Computed values

formula & space group & system & method & remark & volume [Å³/atom] & experiment \\
\hline
B1 scandium monosulfide & - & - & DFT-PBE & - & 17.7 & volume = 17.23 Å³/atom (diffraction) \\
GeSi2N4 & No. 6 & [010] axis strained uniaxially by +3% & GFN1-xTB (tight binding) & - & 12.0 & - \\
Li4MoRu3P4 & No. 38 & - & DFT-PBE & - & 15.6 & - \\
Pb4SnS4Te & No. 160 & [010] axis strained uniaxially by +4.5% & DFT (LDA) & - & 25.9 & - \\
H4FeO2Cl2 & C2/m & - & DFT-PBE & - & 13.6 & volume = 12.06 Å³/atom (diffraction) \\
alpha-pentatantalum trisilicide & - & - & DFT-PBE & - & 16.0 & volume = 15.44 Å³/atom (diffraction) \\
MnTe (manganese telluride) & No. 194 & - & DFT-PBEsol & - & 21.1 & MnTe (Fm-3m): volume = 26.73 Å³/atom (diffraction) \\
ScSbSe2Te & No. 160 & biaxial ε∥ = +0.8%, (0001) plane & PBE+D3(BJ) & - & 26.6 & - \\
perovskite lanthanum lutetium oxide & - & - & SCAN & doubtful: the cell isn't fully relaxed & 14.5 & - \\
SnHfSSe3 & P3m1 & - & PBE+D3(BJ) & - & 24.4 & - \\
ZrTi2VSi4 & Pmmm & - & DFT-PBE & - & 15.1 & - \\
tetragonal zirconium dioxide & - & [110] axis strained uniaxially by -0.75% & PET-OMAD-S (machine-learned potential) & - & 11.0 & unstrained ZrO2 (P42/nmc): volume = 11.16 Å³/atom (diffraction) \\
CrVS4 & No. 10 & - & PBE+D3(BJ) & - & 16.1 & - \\
VMo2N3 & No. 187 & biaxial ε∥ = +1.6%, (11-20) plane & DFT-PBEsol & - & 9.6 & - \\
CsLuSn2O6 & No. 38 & at p = 1.5 GPa & DFT-PBEsol & - & 13.6 & - \\
Na3SbS4 (sodium thioantimonate) & No. 217 & - & DFT-r2SCAN & - & 23.0 & Na3SbS4 (P-421c): volume = 23.39 Å³/atom (diffraction) \\
BaAu2 & No. 191 & - & PET-MAD-S 1.6 (machine-learned potential) & - & 28.2 & volume = 27.44 Å³/atom (diffraction) \\
Ni6BSi2 & No. 189 & - & DFT (LDA) & - & 9.7 & volume = 10.38 Å³/atom (diffraction) \\
WReSSe3 & No. 156 & at p = 4 GPa & PBE+D3(BJ) & - & 17.9 & - \\
Ga4TeSeS2 & No. 156 & biaxial ε∥ = -3.6%, (0001) plane & PET-OMAD-S+D3(BJ) (machine-learned potential) & - & 21.4 & - \\
Zr3GeO8 & No. 47 & [010] axis strained uniaxially by +1% & PET-MAD-S 1.6+D3(BJ) (machine-learned potential) & - & 12.0 & unstrained Zr3GeO8 (I-42m): volume = 10.91 Å³/atom (diffraction) \\
Eu2V2O5 & No. 46 & - & PBE+U & - & 14.2 & - \\
Ti2WNiSi4 & No. 6 & biaxial ε∥ = -1.2%, (001) plane & PET-OMat-S (machine-learned potential) & - & 13.9 & - \\
In2Ga3P4As & Imm2 & -1.6% biaxial strain in the (010) plane & PET-OMat-S+D3(BJ) (machine-learned potential) & - & 22.3 & - \\
orthorhombic nickel germanide & No. 62 & - & DFT-PBE & - & 13.9 & volume = 13.40 Å³/atom (diffraction) \\
TiN (titanium nitride) & - & - & DFT-PBEsol & - & 9.3 & volume = 9.49 Å³/atom (diffraction) \\
Ge15Si & No. 6 & [010] axis strained uniaxially by -3% & Tersoff (force field) & - & 22.1 & - \\
rock salt nickel(II) oxide & - & biaxial ε∥ = +2%, (001) plane & DFT-PBE & not the ground state & 9.5 & unstrained NiO (Fm-3m): volume = 9.11 Å³/atom (diffraction) \\
InGa2AlO6 & R3 & - & MACE-MPA-0 (machine-learned potential) & - & 10.3 & - \\
CuZr & No. 8 & biaxial ε∥ = -0.5%, (001) plane & DFT-r2SCAN & - & 17.3 & - \\
Sn2CGe & No. 160 & - & PET-OMAD-S (machine-learned potential) & - & 21.6 & - \\
WS3 (tungsten trisulfide) & No. 191 & - & PET-OMAD-S (machine-learned potential) & - & 27.0 & - \\